Computed values

formula; symmetry; case; experiment; theory; remark; result
BaMn₂P₂; No. 139; -; Debye temperature 348 K (ThCr2Si2-type tetragonal, single crystal, calorimetric, low-temperature heat capacity); r2SCAN; -; "longitudinal speed of sound 4.65 km/s; transverse speed of sound 2.75 km/s; Debye temperature 324 K"
wolframite InTaO₄; -; at the r2SCAN geometry; -; r2SCAN with its own U and V; -; calculated band gap 4.62 eV
rock-salt CaS; Fm-3m; -; -; r2SCAN; -; electronic permittivity 4.56
ScSI; No. 59; -; -; r2SCAN+D4; -; "lattice constant a 3.907 Å; lattice constant b 5.068 Å; lattice constant c 9.078 Å"
TiNi austenite; -; -; formation enthalpy -67 kJ/mol (B2); r2SCAN+D4; -; energy of formation -0.32 eV/atom
Ru₂TiGe; No. 225; -; -; r2SCAN+D4; -; volume 13.7 Å³/atom
hcp Co; P63/mmc; -; C33 358.1 GPa (hcp, single crystal, 298 K, adiabatic), C44 75.3 GPa, C66 70.6 GPa (hexagonal, single crystal, 298 K); PBE+D3; -; "elastic constant C33 450 GPa; elastic constant C44 108 GPa; elastic constant C66 106 GPa"
Tl; P63/mmc; -; a = 3.457, c = 5.525 Å (α, A3); PBEsol; -; "lattice constant a 3.464 Å; lattice constant c 5.500 Å"
orthorhombic LaScO3; Pnma; -; volume 13.31 Å³/atom (diffraction); PBE; -; volume 13.5 Å³/atom
cubic KZnF₃; -; at the r2SCAN+rVV10 geometry; electronic permittivity 2.17 (single crystal, infrared reflectivity at room temperature); r2SCAN; -; electronic permittivity 2.28
K₂CuNbS₄; No. 70; -; a = 5.585, b = 13.132, c = 23.126 Å (diffraction, on the paper's own axes); vdW-DF-cx; -; "lattice constant a 5.518 Å; lattice constant b 12.944 Å; lattice constant c 22.873 Å"
CaFe2O4-type SrIn₂O₄; -; -; a = 9.809, b = 3.265, c = 11.449 Å (diffraction, on the paper's own axes); r2SCAN+rVV10; -; "lattice constant a 9.809 Å; lattice constant b 3.267 Å; lattice constant c 11.494 Å"
triclinic CuWO₄; -; -; formation enthalpy -1105 kJ/mol, or -1.9088 eV/atom (298 K); rev-vdW-DF2; -; energy of formation -1.72 eV/atom
B2 RuGa; Pm-3m; -; -; revPBE+D3; -; spin moment of Ru 0.00 μB
delta-TiN; -; -; bulk modulus 270 GPa (polycrystal, 298 K); r2SCAN+rVV10; -; bulk modulus 303 GPa
antifluorite Li2S; Fm-3m; -; volume 15.62 Å³/atom (diffraction); revPBE+D3; -; volume 13.9 Å³/atom
cubic SiP₂; -; -; -; revTPSS; -; energy of formation -0.19 eV/atom
ReCl₃; No. 166; -; formation enthalpy -263.6 kJ/mol (hexagonal, 298 K); revPBE+D3; -; energy of formation -0.72 eV/atom
KF; Fm-3m; -; band gap 11.0 eV (NaCl structure, approximate value); optB86b-vdW; -; calculated least direct gap 6.24 eV
Co2TiGa; Fm-3m; -; saturation moment per atom 0.188 μB (L2_1); r2SCAN; in its own antiferromagnetic order; net moment 0.00 μB/atom
L12 ZrRh₃; -; -; a = 3.92 Å (diffraction); SCAN; -; lattice constant a 3.918 Å
GaCl₃; No. 12; -; volume 29.31 Å³/atom (diffraction); r2SCAN; -; volume 31.0 Å³/atom
InSb₂S₄Cl; No. 12; -; volume 24.32 Å³/atom (293 K, diffraction); r2SCAN+rVV10; -; volume 24.3 Å³/atom
Tl₃VS₄; No. 217; -; -; rVV10; -; energy of formation -0.67 eV/atom
cubic RbCaF₃; -; -; band gap 10.8 eV (perovskite, impurity luminescence excitation spectrum); HSE06+D3; -; calculated band gap 8.77 eV
Ba₂ZnSi₂O₇; No. 15; -; -; r2SCAN0; of the electrons alone, at long wavelengths; "refractive index 1.67; birefringence 0.0208"
chalcopyrite AgAlSe₂; -; -; a = 5.968 Å; B3LYP; -; "lattice constant a 6.101 Å; lattice constant c 11.150 Å"
full-Heusler Pd₂HfGa; -; -; -; r2SCAN+rVV10; -; volume 16.0 Å³/atom
D023 HfAl₃; No. 139; at the r2SCAN geometry; -; RPA; -; cohesive energy 4.41 eV per atom
YAg₂; No. 139; -; -; PET-OMat (a learned potential that was trained on PBE), at its own relaxed structure and not DFT's; -; volume 21.7 Å³/atom
BaMn2Sb2; I4/mmm; -; ordered moment 3.83 μB (tetragonal ThCr2Si2-type, single crystal, for Mn, 6 K, single-crystal neutron diffraction); BEEF-vdW; -; spin moment of Mn 3.93 μB
NaLuS₂; No. 166; -; -; r2SCAN; -; cohesive energy 4.92 eV per atom